Formula & Space group & Case & lab value & Theory & Theoretical minimum direct energy gap [eV] \\
\hline
La$_2$P$_2$TeZn & No. 187 & (11$\bar{2}$0)-oriented surface, d$_{slab}$ = 9.2 Å & - & GGA-PBE & 1.169 \\
GeO$_4$Si & No. 20 & (110)-oriented surface, d$_{slab}$ = 5.0 Å & - & GGA-PBEsol & 4.239 \\
indium(III) nitride (InN) & - & - & band gap 0.7 eV (300 K, direct) & HSE & 0.601 \\
Al2O3 & Pbcn & (100) surface, 3.5 Å film & bulk Al2O3 (R-3c): band gap 8.8 eV & HSE & 4.671 \\
HInO$_2$ & No. 31 & (100)-oriented surface, d$_{slab}$ = 5.0 Å & HInO2 (Pmn21): optical gap 3.7 eV (at an unstated temperature, by diffuse reflectance, on a powder) & GGA-PBE & 1.475 \\
bismuth oxyselenide (Bi$_2$O$_2$Se) & No. 139 & (101)-oriented surface, d$_{slab}$ = 7.5 Å & - & HSEsol & 2.576 \\
strontium magnesium tungstate (Sr$_2$MgWO$_6$) & No. 87 & - & optical gap 3.6 eV (onset of absorption, approximate) & HSE06@PBE & 4.824 \\
Pb$_2$SeSnTe$_2$ & No. 164 & (10$\bar{1}$0)-oriented surface, d$_{slab}$ = 7.8 Å & - & r2SCAN+rVV10 & 0.910 \\
Zn2SSe & R3m & (11-20) surface, 5.8 Å film & - & HSE06@PBE & 3.265 \\
In3AlGa2S3Se3 & Cm & sheet, 2 layers & - & PBE+D3(BJ) & 1.180 \\
PbSnSSe & R3m & (11-20) surface, 8.5 Å film & - & optB88-vdW & 1.165 \\
C$_2$SiZr & No. 186 & - & - & GLLB-SC & 1.910 \\